Simulation summary

At the SevenNet-l3i5 (machine-learned potential) level, Hg2Zn3S5 [R3m] (+1% uniaxial strain along [11-20]) shows a strain energy E<sub>s</sub> of 0.371 meV per atom and a uniaxial tensile stress (negative in compression) of 0.519 GPa.
When Li2Se (Fm-3m) is measured, the volume is 18.05 Å³/atom (diffraction). At the HSE level, Li<sub>2</sub>Se [Fdd2] shows a cell volume per atom of 17.3 A^3/atom.
When SrSnO3 (Pnma) is measured, the static permittivity is 12 (ceramic). According to r2SCAN+D3(BJ)-ATM, SrSnO3 [Imma] has a static dielectric constant of 16.6.
At the B3LYP level, MgZnSeS [P1] (biaxially strained by +2.4% in the (001) plane, cell otherwise fixed) shows a calculated smallest valence-to-conduction band gap at the same k-point of 3.111 eV.
According to DFT-LDA, AlSnO<sub>3</sub> [P-31m] has a harmonic average of the effective mass of holes over crystal directions of 0.548 mₑ.
At the SCAN level, ordered Mg<sub>0.5</sub>Zn<sub>0.5</sub>O [P3m1] ((0001) plane strained biaxially by +1%) shows a strain energy E<sub>s</sub> of 1.463 meV per atom and an average in-plane stress (tensile positive) of 1.954 GPa.
At the SCAN+rVV10 level, Al<sub>6</sub>PAs<sub>2</sub>Sb<sub>3</sub> [P3m1] (biaxially strained by +1.5% in the (0001) plane, cell otherwise fixed) shows a calculated smallest valence-to-conduction band gap at the same k-point of 0.576 eV.
At the WC level, Co2CuAl [Fmmm] shows an electronic density of states near the Fermi level (within about 0.4 eV) of 1.282 states/eV per atom, a spin polarization around the Fermi energy of -69.14 % and a largest atomic spin magnetic moment of 1.081 μ_B.
At the r2SCAN+rVV10 level, Sc<sub>4</sub>AsSe<sub>3</sub> [Cmmm] shows an electronic density of states near the Fermi level (within about 0.2 eV) of 0.475 states/eV per atom.
At the HSE level, InGa<sub>2</sub>Al<sub>2</sub>As<sub>5</sub> [I-4m2] (-1.5% uniaxial deformation along [110]) shows an average transverse strain of 0.488 %.
According to DFT-LDA, ZrRuCoSi2 [I-4m2] has an electronic density of states near the Fermi level (within about 0.2 eV) of 0.496 states/eV per atom.
At the r²SCAN level, In2C3N6 [C2/m] shows a calculated smallest valence-to-conduction band gap at the same k-point of 1.877 eV.
According to r²SCAN, AgZn<sub>2</sub>AlSe<sub>2</sub>S<sub>2</sub> [Fmm2] has a formation enthalpy of -0.86 eV per atom.
At the rVV10 level, Sn2SeS3 [R-3m] shows a cell volume per atom of 25.0 A^3/atom.
At the OFR2 level, Y4Te3S4 [C2/m] (+2.4% shear strain between [100] and [010]) shows a calculated energy gap of 1.56 eV.
At the HSE06+BSE level, BaZrO3 [Imma] shows a binding energy E<sub>b</sub> of the lowest-energy direct exciton of 0.509 eV and a real part of the complex refractive index at 589 nm with excitonic effects of 2.170.